trigonal Sn2PtS2Se4 [#156] was studied in N12-SX, where its computed widest band gap in the vicinity of the Fermi level equals 0.851 eV and its computed gap between the highest occupied and lowest unoccupied levels equals 0.851 eV.
A Zr atom occupying a Cd lattice site (Zr(Cd)) in chalcopyrite cadmium germanium phosphide [#122] (1 in 16) was studied in DD-RSH-CAM, where its computed widest band gap in the vicinity of the Fermi level equals 0.751 eV, its computed gap between the highest occupied and lowest unoccupied levels equals 0.694 eV, its cell spin magnetic moment equals 2 μB and its maximum atom-resolved spin moment equals 0.703 μB. In the lab, undoped CdGeP2 (I-42d) shows a band gap of 1.8 eV.
Within r2SCAN+D3(BJ)-ATM, an Ag atom occupying a Zn lattice site (Ag(Zn)) (site 2 of 2) in tetragonal Mg4Zn3O7 [#139] (6.67% Ag) is found to have a computed widest band gap in the vicinity of the Fermi level of 1.471 eV and a computed gap between the highest occupied and lowest unoccupied levels of 0.240 eV.
Cs8SeCl5Br2 [Imma] (middle pair) was studied in HSE12s, where its computed widest band gap in the vicinity of the Fermi level equals 2.564 eV, its computed gap between the highest occupied and lowest unoccupied levels equals 1.411 eV, its cell spin magnetic moment equals 2 μB and its maximum atom-resolved spin moment equals 0.868 μB.
A neutral Ag vacancy defect (v(Ag)) in wurtz-stannite AgCd2GaSe4 (32-atom cell) was studied in mTASK, where its computed widest band gap in the vicinity of the Fermi level equals 2.183 eV and its computed gap between the highest occupied and lowest unoccupied levels equals 0.000 eV. Measurements on undoped AgCd2GaSe4 (Pmn21) find a band gap of 1.7 eV (293 K, optical absorption edge).
A Na atom occupying a Cu lattice site (Na(Cu)) (site 1 of 2) in kesterite copper zinc germanium sulfide [#82] (1 in 10) was studied in r2SCAN+D3(BJ), where its computed widest band gap in the vicinity of the Fermi level equals 1.118 eV and its computed gap between the highest occupied and lowest unoccupied levels equals 1.118 eV. When undoped Cu2ZnGeS4 (I-4) is measured, the band gap is 2.11 eV (10 K, optical transmission).
A Sb atom occupying a Hf lattice site (Sb(Hf)) (site 2 of 3) in trigonal Hf3ZrS7Se [#156] (1 in 12) was studied in HSE06+D3(BJ), where its computed widest band gap in the vicinity of the Fermi level equals 0.272 eV and its computed gap between the highest occupied and lowest unoccupied levels equals 0.000 eV.
Within HSEsol, a neutral H interstitial in KAgZrF6 [P312] (27-atom cell) is found to have a computed widest band gap in the vicinity of the Fermi level of 3.311 eV, a computed gap between the highest occupied and lowest unoccupied levels of 1.676 eV, a cell spin magnetic moment of 1 μB and a maximum atom-resolved spin moment of 0.198 μB.
CdSbSe2I [C2/m] was studied in HSE06, where its computed widest band gap in the vicinity of the Fermi level equals 1.748 eV and its computed gap between the highest occupied and lowest unoccupied levels equals 1.748 eV.
A neutral Sn-on-Br antisite (2-fold site) in SnBr2 [P63/m] (36-atom cell) was studied in r²SCAN, where its computed widest band gap in the vicinity of the Fermi level equals 1.217 eV and its computed gap between the highest occupied and lowest unoccupied levels equals 0.542 eV. Experiment gives undoped SnBr2 (Pnma) a band gap of 3.4 eV (powder, 300 K, diffuse reflectance).
Within DD-PBE0, an Ir atom occupying a Si lattice site (Ir(Si)) in α-cristobalite silica (1 in 8) is found to have a computed widest band gap in the vicinity of the Fermi level of 6.189 eV, a computed gap between the highest occupied and lowest unoccupied levels of 6.189 eV, a cell spin magnetic moment of 3 μB and a maximum atom-resolved spin moment of 1.630 μB. When undoped SiO2 (phase not stated) is measured, the band gap is 9.2 eV.
A neutral Sr vacancy defect (v(Sr)) (22-fold site) in tetragonal Sr2ScO3F [#129] (28-atom cell) was studied in r²SCAN, where its computed widest band gap in the vicinity of the Fermi level equals 4.026 eV and its computed gap between the highest occupied and lowest unoccupied levels equals 0.196 eV. When undoped Sr2ScO3F (K2MgF4-type layered perovskite, I4/mmm) is measured, the band gap is 5.38 eV (powder, diffuse reflectance spectroscopy).
A Ce atom occupying a Sc lattice site (Ce(Sc)) in thortveitite-type scandium pyrogermanate [#12] (1 in 6) was studied in HSE06, where its computed widest band gap in the vicinity of the Fermi level equals 3.121 eV, its computed gap between the highest occupied and lowest unoccupied levels equals 2.918 eV, its cell spin magnetic moment equals 1 μB and its maximum atom-resolved spin moment equals 0.974 μB.
Within HSE06, a neutral N vacancy defect (v(N)) (site 1 of 8) in monoclinic In6GaAlN8 [#6] (32-atom cell) is found to have a computed widest band gap in the vicinity of the Fermi level of 1.567 eV and a computed gap between the highest occupied and lowest unoccupied levels of 0.000 eV.
A neutral Cd antisite on the Sn site (Cd(Sn)) in monoclinic cadmium stannate [#12] (28-atom cell) was studied in AM05 (remark: doubtful: the moment doesn't fit the electron count, so bands are partly filled on this k-mesh), where its computed widest band gap in the vicinity of the Fermi level equals 0.541 eV and its computed gap between the highest occupied and lowest unoccupied levels equals 0.000 eV.
Within HSE06, Cu substituting for Zn (next to 4 S) in Mg2Zn2S3Se [R3m] (1 in 8) is found to have a computed widest band gap in the vicinity of the Fermi level of 2.060 eV, a computed gap between the highest occupied and lowest unoccupied levels of 0.910 eV, a cell spin magnetic moment of 1 μB and a maximum atom-resolved spin moment of 0.538 μB.
tetragonal Mg2SnSiN4 [#121] was studied in PBEsol, where its computed widest band gap in the vicinity of the Fermi level equals 1.296 eV and its computed gap between the highest occupied and lowest unoccupied levels equals 1.296 eV.
Within HSE06, an Al atom occupying a Te lattice site (Al(Te)) (3-fold site) in beta-arsenic tritelluride (1 in 21) is found to have a computed widest band gap in the vicinity of the Fermi level of 0.556 eV and a computed gap between the highest occupied and lowest unoccupied levels of 0.000 eV. Experiment gives undoped As2Te3 (monoclinic, C2/m) a band gap of 1.0 eV (0 K).
Within PBEsol, an As atom occupying an O lattice site (As(O)) (site 3 of 4) in monoclinic Bi2GeO5 [#8] (1 in 20) is found to have a computed widest band gap in the vicinity of the Fermi level of 0.479 eV and a computed gap between the highest occupied and lowest unoccupied levels of 0.313 eV. When Bi2GeO5 (orthorhombic, Cmc21) is measured, the optical gap is 3.35 eV (powder, nanostructure, from absorption edge near 370 nm, nanosheet microflowers, UV-vis diffuse reflectance).
A Ni atom occupying a Fe lattice site (Ni(Fe)) in monoclinic ferric arsenate (1 in 8) was studied in HSE06 (remark: not the ground state; doubtful), where its computed widest band gap in the vicinity of the Fermi level equals 1.901 eV.
Ge substituting for Ag (site 1 of 2) in Ag3AsS4 [Pmn21] (1 in 12) was studied in HSE06, where its computed widest band gap in the vicinity of the Fermi level equals 1.128 eV and its computed gap between the highest occupied and lowest unoccupied levels equals 0.000 eV.
A neutral Mn antisite on the Cr site (Mn(Cr)) in a sheet of MnCr2O8 (33-atom cell) was studied in HSE12 (remark: doubtful: differences from other cells or methods may come from unequal k-meshes, smearings or other settings), where its computed widest band gap in the vicinity of the Fermi level equals 2.096 eV and its computed gap between the highest occupied and lowest unoccupied levels equals 2.096 eV.
Within HSE06, a Ca atom occupying a Li lattice site (Ca(Li)) in ferroelectric lithium niobate (1 in 8) is found to have a computed widest band gap in the vicinity of the Fermi level of 4.314 eV and a computed gap between the highest occupied and lowest unoccupied levels of 0.000 eV. When undoped LiNbO3 (trigonal, R3c) is measured, the band gap is 4.2 eV (single crystal).
A neutral As interstitial (As(i)) in monoclinic In3NPAs [#8] (36-atom cell) was studied in HSE06, where its computed widest band gap in the vicinity of the Fermi level equals 0.349 eV and its computed gap between the highest occupied and lowest unoccupied levels equals 0.000 eV.
A Hf atom occupying a La lattice site (Hf(La)) in rhombohedral MgLa2GeO6 [#148] (1 in 8) was studied in HSE06, where its computed widest band gap in the vicinity of the Fermi level equals 5.964 eV and its computed gap between the highest occupied and lowest unoccupied levels equals 0.000 eV.
Within HSE06+D3(BJ), BiN9 [P-1] is found to have a computed widest band gap in the vicinity of the Fermi level of 3.277 eV and a computed gap between the highest occupied and lowest unoccupied levels of 3.277 eV.
Within HSE06, a neutral Hg vacancy defect (v(Hg)) in triclinic HgGa2S2Se2 [#1] (35-atom cell) is found to have a computed widest band gap in the vicinity of the Fermi level of 2.112 eV and a computed gap between the highest occupied and lowest unoccupied levels of 2.112 eV.
Within DD-r2SCANH, triclinic BaWN3 [#1] is found to have a computed widest band gap in the vicinity of the Fermi level of 1.940 eV and a computed gap between the highest occupied and lowest unoccupied levels of 1.940 eV.
Within PBEsol+D3(BJ), monoclinic CaB2N4H16 [#12] is found to have a computed widest band gap in the vicinity of the Fermi level of 5.710 eV and a computed gap between the highest occupied and lowest unoccupied levels of 5.710 eV.
An As atom occupying a S lattice site (As(S)) (next to 4 Zn) in rhombohedral HgZn2S2Se [#160] (1 in 8) was studied in r²SCAN (remark: doubtful: the moment doesn't fit the electron count, so bands are partly filled on this k-mesh), where its computed widest band gap in the vicinity of the Fermi level equals 0.617 eV and its computed gap between the highest occupied and lowest unoccupied levels equals 0.000 eV.
Within B3LYP, a Pd atom occupying a Ca lattice site (Pd(Ca)) in fluorite calcium fluoride (1 in 8) (remark: doubtful) is found to have a computed widest band gap in the vicinity of the Fermi level of 3.869 eV. Experiment gives undoped CaF2 (Fm-3m) an optical gap of 11.2 eV (VUV reflectance).
An Au atom occupying a B lattice site (Au(B)) in chalcopyrite CuBSe2 (1 in 10) was studied in HSE06, where its computed widest band gap in the vicinity of the Fermi level equals 2.250 eV and its computed gap between the highest occupied and lowest unoccupied levels equals 0.000 eV.